At the PBEsol level, Cu3Au-type Pt3Cd (fixed Pt3In cell) shows a Drude plasma energy (mean over directions) of 6.252 eV and a resistivity times mean free path, ρλ (mean over directions) of 6.721 10⁻¹⁶ Ω m². According to Stillinger-Weber (force field), Hg3ZnSe3Te [R3m] has a volume of 28.1 Å³ per atom. According to HSE06, Al1 Si2 Y2 [Immm] ((001) in-plane biaxial strain of -1%) has a lowest optical phonon at the zone centre (negative if imaginary) of 157.7 cm⁻¹. According to r2SCAN, Ga1 In1 O3 [R3c] ((0001) in-plane biaxial strain of -0.75%) has a volume of 10.9 Å³ per atom. In experiments on unstrained Ga1 In1 O3 (P63/mmc), the volume is 11.42 Å³/atom (diffraction). At the HSE06 level, S2 Se2 Ti1 Zn2 [Fmm2] shows a theoretical band gap of 1.89 eV. At the r2SCAN level, B2 Co2 La1 [I4/mmm] (-3% biaxial strain in (001), no Poisson relaxation) shows a density of states within about 0.2 eV of the Fermi level of 0.429 states/eV per atom, a Drude plasma energy (mean over directions) of 4.061 eV, a Drude plasma energy (in the basal plane) of 3.783 eV, a Drude plasma energy (along c) of 4.567 eV, a resistivity times mean free path, ρλ (mean over directions) of 13.30 10⁻¹⁶ Ω m² and a resistivity times mean free path, ρλ (in the basal plane) of 14.99 10⁻¹⁶ Ω m². According to LDA, Ni1 Ru1 Sc2 [P4/mmm] has a density of states within about 0.2 eV of the Fermi level of 0.372 states/eV per atom and a mean Fermi velocity of 4.499 10⁵ m/s. At the r2SCAN level, NbIr2Ga [I4/mmm] shows a volume of 15.0 Å³ per atom. According to HSE06, Fe2 O4 Pb1 [Fd-3m] (remark: not the ground state; doubtful) has a theoretical band gap of 1.06 eV. According to r2SCAN, In2 S1 Y2 [R-3m] has a lowest optical phonon at the zone centre (negative if imaginary) of 48.56 cm⁻¹. At the BEEF-vdW level, Lu1 O7 Sc1 Si2 [C2] (remark: doubtful) shows a hole mass (harmonic mean over directions) of 2.844 m_e. According to PET-OMAD-S (machine-learned potential), Hg2 Mg2 P4 Sr3 [P-3m1] has a volume of 24.0 Å³ per atom.